* Sc3TlB (space group Pm-3m): PBEsol+SOC resistivity at 300 K 120 μΩ cm
* SbSe2 (space group C2/m), electrons: HSE06+SOC highest power factor over relaxation time (300 K) 9.8 ×10¹⁰ W/(m K² s), highest power factor over relaxation time (600 K) 27 ×10¹⁰ W/(m K² s), highest power factor over relaxation time (900 K) 45 ×10¹⁰ W/(m K² s)
* Al<sub>11</sub>O<sub>15</sub>N (space group #1), conduction electrons: r²SCAN+SOC Seebeck coefficient at 600 K (doping 1e+18 per cm³) -464 μV/K, Seebeck coefficient at 600 K (doping 1e+19 per cm³) -270 μV/K, Seebeck coefficient at 600 K (doping 1e+20 per cm³) -104 μV/K
* cubic BaF2 (space group Fm-3m): r2SCAN meta-GGA (remark: without LO-TO splitting) top optical phonon 243 cm⁻¹ [expt.: highest zone-centre phonon 240.9 cm⁻¹ (fluorite, single crystal, 300 K, Raman spectroscopy)]
* NaCN<sub>2</sub>H (space group #57): r2SCAN meta-GGA volume 12 Å³ per atom [expt.: volume 11.86 Å³/atom (diffraction)]
* Ca<sub>2</sub>MnSbO<sub>6</sub> (space group #11), 600 K: r²SCAN+U median free path (heat carriers) 12 nm, median speed (heat carriers) 3.7 km/s, median lifetime (heat carriers) 2.6 ps
* SnGe<sub>4</sub>O<sub>9</sub> (space group #5), conduction electrons: r²SCAN+SOC highest power factor over relaxation time (300 K) 16 ×10¹⁰ W/(m K² s), highest power factor over relaxation time (600 K) 34 ×10¹⁰ W/(m K² s), highest power factor over relaxation time (900 K) 39 ×10¹⁰ W/(m K² s)
* Mg<sub>2</sub>CdTeSe<sub>2</sub> (space group #36): r²SCAN+rVV10 percent change of axes for 1 percent of volume (a) 0.33, percent change of axes for 1 percent of volume (b) 0.35, percent change of axes for 1 percent of volume (c) 0.32
* Chevrel-phase Mo<sub>3</sub>S<sub>4</sub>: r2SCAN meta-GGA superconducting temperature at other mu star (0.10) 19 K, superconducting temperature at other mu star (0.16) 14 K
* Pr<sub>2</sub>Te<sub>4</sub>O<sub>11</sub> (space group #15), 600 K: r2SCAN meta-GGA lattice thermal conductivity (a) 1.6 W/(m K), lattice thermal conductivity (b) 1.2 W/(m K), lattice thermal conductivity (c) 1.2 W/(m K)
* SrCuScSeS<sub>2</sub> (space group #63): HSE06+SOC undoped carriers of each sign (900 K) 2.5e+15 per cm³
* BaHI (space group #129): r²SCAN and r²SCAN+rVV10 highest polar longitudinal frequency 914 cm-1